Relaxed structures from a DFT study of 3C-SiC (F-43m) with Ti on 3.12% of the C sites (1.5×10²¹ cm⁻³); periodic array of neutral dopants, at the undoped r2SCAN lattice

They can include metastable forms, forms that only their symmetry keeps from distorting, and reference structures, such as a clean host or a free molecule. Many lattices were held, and may come from another functional.

A doped cell (31 C, 32 Si and 1 Ti atoms), relaxed in r2SCAN on the undoped crystal's lattice:
64
Lattice="8.7134 0 0 0 8.7134 0 0 0 8.7134" pbc="T T T"
Si 4.37 0.007 0.007
Si 2.185 2.192 0.007
Si 6.508 2.205 0.002
Si 4.384 4.33 0.002
Si 8.706 4.343 0.007
Si 6.522 6.528 0.007
Si 8.477 0.236 0.236
Si 2.415 6.299 0.236
C 5.446 1.095 1.095
C 3.274 3.268 1.095
C 7.618 3.267 1.095
C 5.446 5.44 1.095
C 1.11 1.152 1.152
C 1.069 5.383 1.152
C 3.33 7.645 1.152
C 7.562 7.604 1.152
Si 2.185 0.007 2.192
Si 6.508 0.002 2.205
Si 4.358 2.18 2.18
Si 8.711 2.205 2.205
Si 2.181 4.33 2.205
Si 6.533 4.355 2.18
Si 4.384 6.533 2.205
Si 8.706 6.528 2.192
C 3.274 1.095 3.268
C 7.618 1.095 3.267
C 1.089 3.268 3.268
C 5.446 3.268 3.268
C 3.274 5.44 3.267
C 7.618 5.44 3.268
C 1.089 7.624 3.268
C 5.446 7.624 3.268
Si 4.384 0.002 4.33
Si 8.706 0.007 4.343
Si 2.181 2.205 4.33
Si 8.711 4.33 4.33
Si 2.185 6.528 4.343
Si 6.508 6.533 4.33
Si 6.533 2.18 4.355
Si 4.358 4.355 4.355
C 5.446 1.095 5.44
C 1.069 1.152 5.383
C 3.274 3.267 5.44
C 7.618 3.268 5.44
C 1.11 5.383 5.383
C 5.446 5.44 5.44
C 3.33 7.604 5.383
C 7.562 7.645 5.383
Si 2.415 0.236 6.299
Si 8.477 6.299 6.299
Si 6.522 0.007 6.528
Si 4.384 2.205 6.533
Si 8.706 2.192 6.528
Si 2.185 4.343 6.528
Si 6.508 4.33 6.533
Si 4.37 6.528 6.528
C 3.33 1.152 7.645
C 7.562 1.152 7.604
C 1.089 3.268 7.624
C 5.446 3.268 7.624
C 3.33 5.383 7.604
C 7.562 5.383 7.645
Ti 1.089 7.624 7.624
C 5.446 7.624 7.624

A doped cell (31 C, 32 Si and 1 Ti atoms), relaxed in r2SCAN on the undoped crystal's lattice:
64
Lattice="8.7134 0 0 0 8.7134 0 0 0 8.7134" pbc="T T T"
Si 4.365 0.005 0.027
Si 2.191 2.194 0.011
Si 6.533 2.182 0.026
Si 8.71 4.349 0.027
Si 6.52 6.523 0.011
Si 8.567 0.147 0.358
C 5.448 1.093 1.109
C 3.267 3.286 1.087
C 7.622 3.266 1.109
C 5.428 5.447 1.087
C 1.073 5.474 1.06
C 3.24 7.641 1.061
C 1.129 1.167 1.18
C 7.547 7.585 1.18
Si 2.172 4.386 2.148
Si 4.328 6.542 2.148
Si 2.207 0.005 2.185
Si 0.004 2.214 2.218
Si 4.354 2.192 2.174
Si 6.522 4.36 2.174
Si 8.71 6.508 2.185
Si 6.5 8.71 2.218
C 3.267 5.447 3.248
C 3.289 1.093 3.268
C 7.628 1.086 3.284
C 1.108 3.273 3.262
C 5.449 3.265 3.269
C 7.622 5.425 3.268
C 1.098 7.617 3.261
C 5.442 7.606 3.262
Si 0.004 4.317 4.32
Si 4.354 4.36 4.342
Si 2.191 6.523 4.341
Si 0.014 8.7 4.329
Si 4.398 8.71 4.321
Si 2.206 2.182 4.353
Si 6.54 2.174 4.36
Si 6.533 6.508 4.353
C 1.13 1.096 5.438
C 5.464 1.086 5.448
C 7.628 3.25 5.448
C 3.289 3.266 5.442
C 1.129 5.354 5.367
C 5.448 5.425 5.442
C 3.36 7.586 5.368
C 7.618 7.585 5.438
Si 2.538 0.148 6.387
Si 8.567 6.176 6.387
Si 0.014 2.205 6.548
Si 4.398 2.214 6.538
Si 2.206 4.349 6.53
Si 6.5 4.317 6.538
Si 4.365 6.508 6.53
Si 6.509 8.7 6.548
Ti 0.445 8.269 6.978
C 1.098 3.274 7.631
C 5.442 3.273 7.642
C 3.24 5.474 7.606
C 5.441 7.617 7.631
C 7.618 1.096 7.663
C 3.36 1.167 7.663
C 7.547 5.354 7.663
Si 2.025 6.689 8.558
Si 4.328 4.386 8.705
